{"compound": "V2RbCsF10", "space_group": "Pmc2_1, No. 26", "method": "PBE+U", "unit cell dimension a [Å]": 5.802, "lattice parameter b [Å]": 8.060, "unit-cell edge length c [Å]": 10.88}
{"compound": "rhombohedral CrBr3", "expt.": "highest zone-centre phonon 278 cm⁻¹ (rhombohedral BiI3 type, single crystal, Raman spectroscopy)", "method": "rVV10", "remark": "without LO-TO splitting", "maximum zone-center phonon frequency (no LO-TO splitting) [cm-1]": 283}
{"compound": "YScGaN3", "space_group": "Cm", "system": "on the lattice of YScInN3", "method": "DFT (PBE)", "calculated E_gap [eV]": 1.01}
{"compound": "Al2InLuO6", "space_group": "Cm, No. 8", "method": "DFT (PBEsol)", "directionally averaged hole effective mass (harmonic mean) [m₀]": 3.362}